DFT results

Formula, Space group, System, observed, Theory, Remark, Result
Ba2TiSnO6, Pmm2, -, -, HSE06, -, calculated band gap 3.77 eV
21R-silicon carbide, -, -, SiC (P3m1): volume 10.33 Å³/atom (diffraction), MEAM (force field), -, volume 10.4 Å³ per atom
ordered Mg0.2Zn0.8O, P3m1, -0.5% biaxial strain in the (0001) plane, "Mg0.2Zn0.8O (alloy, wurtzite, P63mc): optical gap 3.75 eV (film, 300 K, nominal composition, Mg fraction 0.1725 by EDX, Tauc plot of absorption)", PBEsol, -, calculated band gap 0.90 eV
delta-MoN, P63mc, -, volume 10.01 Å³/atom (diffraction), r²SCAN+D3(BJ), -, volume 9.9 Å³ per atom
AlB3As4, Imm2, at 4.5 GPa, -, r²SCAN+rVV10, "doubtful: the average over energy may be far from the value at the Fermi level itself, and can even change the other way", density of states within about 0.4 eV of the Fermi level 0.139 states/eV per atom
CsCl-type CaTl, Pm-3m, +3.38% shear strain between [001] and [110], -, PET-OMat-S (machine-learned potential), -, energy relative to the unstrained cell 2.955 meV/atom; shear stress 0.933 GPa
cadmium bromide, -, ultrathin sheet, -, rSCAN, -, mean electron effective mass 0.38 electron masses
ordered Cu2Sb0.75As0.25, P4mm, -, -, PBE, -, density of states within about 0.4 eV of the Fermi level 0.301 states/eV per atom
ordered Sc0.75Al0.25N, Pm, on the lattice of In3AlN4, -, r2SCAN, -, elastic Debye temperature 598.5 K
WNiCuAl, P4mm, -, -, EAM (force field), doubtful: it relaxed to a cell whose proportions differ from the given one's by over 8%, shear modulus (Hill average) 47.88 GPa; Young's modulus (Hill average) 128.1 GPa; elastic constant C11 172.9 GPa; elastic constant C12 107.9 GPa; elastic constant C13 117.7 GPa; elastic constant C33 150.0 GPa
KO3Br, R3m, -, -, r2SCAN, without LO-TO splitting, highest zone-center phonon frequency 792 cm⁻¹
cuprous oxide, Pn-3m, -1.5% uniaxial strain along [111], "unstrained Cu2O (cuprite, Pn-3m): highest zone-centre phonon 605 cm⁻¹ (single crystal, infrared reflectance with Kramers-Kronig transformation)", PBEsol, without LO-TO splitting, highest zone-center phonon frequency 662 cm⁻¹
ordered InSb0.5P0.5, P-4m2, -, -, WC, -, volume 30.3 Å³ per atom
magnesium oxide, Fm-3m, -, "volume 9.35 Å³/atom (300 K, diffraction)", r2SCAN, doubtful, volume 9.2 Å³ per atom
monoclinic Nb6C5, -, "+4.5% biaxial strain in the (010) plane, other dimensions held", -, PBEsol, -, "density of states within about 0.4 eV of the Fermi level 0.367 states/eV per atom; energy relative to the unstrained cell 81.84 meV/atom; mean in-plane stress, positive in tension 21.99 GPa"
ScGa2AlN4, Pm, -, -, GW (G0W0 from PBE), -, calculated smallest direct gap 3.735 eV
Ge3C, C2/m, -, -, PBEsol, -, density of states within about 0.2 eV of the Fermi level 0.319 states/eV per atom
FeNiSi2, Pmn21, -4.5% biaxial strain in the (001) plane, -, PBE, -, calculated band gap 0.21 eV
titanium phosphide, Fm-3m, started as C2/m, -, LDA, -, density of states within about 0.4 eV of the Fermi level 0.600 states/eV per atom
Sr2ZrTiO6, I4/m, -, -, PBE, doubtful: it includes the strain energy of another functional's geometry, formation energy -3.19 eV per atom
HfTaSn2S8, -, "sheet, -0.75% biaxial strain in its plane", -, LDA, -, calculated band gap 0.00 eV
GeHfO3, Amm2, at 9 GPa, -, PBE0, -, calculated smallest direct gap 4.813 eV
ordered Hf0.25Ti0.75Si2, Amm2, -1% biaxial strain in the (100) plane, -, PBE, -, "density of states within about 0.4 eV of the Fermi level 0.281 states/eV per atom; energy relative to the unstrained cell 2.499 meV/atom; mean in-plane stress, positive in tension -2.606 GPa"
Sb2SeTe2, -, "sheet, +0.75% uniaxial strain along a shortest lattice vector", -, PBEsol, -, "energy relative to the unstrained cell 0.286 meV/atom; uniaxial stress, positive in tension 0.438 N/m"